- InGaO3 (R-3): PBE+D3(BJ) volume 11.6 Å³ per atom; vs measured: InGaO3 (P63/mmc): volume 11.42 Å³/atom (diffraction)
- BiCr6SbO12 (F-43m): PBE+U volume 12.3 Å³ per atom
- In2AlAsSb2 (P3m1): LDA volume 29.9 Å³ per atom
- CdZn3SO3 (Pm): PET-OMat-S (machine-learned potential) volume 15.6 Å³ per atom
- HfZr3O8 (Amm2), -4.5% uniaxial strain along [001]: PBE volume 11.1 Å³ per atom
- NbRuN2Br2 (P-6m2): PET-OMat-S (machine-learned potential) (remark: doubtful: it relaxed to a cell whose proportions differ from the given one's by over 8%) volume 18.7 Å³ per atom
- Hf4ZrN5 (I4/m), -1.6% biaxial strain in the (001) plane: PET-OMAD-S (machine-learned potential) volume 11.1 Å³ per atom
- gamma-TiCu (P4/nmm), +0.75% uniaxial strain parallel to [110]: r2SCAN volume 14.2 Å³ per atom; vs measured: unstrained TiCu (P4/nmm): volume 14.22 Å³/atom (diffraction)
- BaLa3Sb3S (P-6m2), at a pressure of 3 GPa: PBE volume 37.5 Å³ per atom
- RuSiS4 (Cmmm): PBEsol volume 16.8 Å³ per atom
- vanadium(IV) selenide (P-3m1): PBE+D3(BJ) (remark: not the ground state) volume 18.8 Å³ per atom
- PbCaZrHfO6 (F-43m): PBEsol volume 13.8 Å³ per atom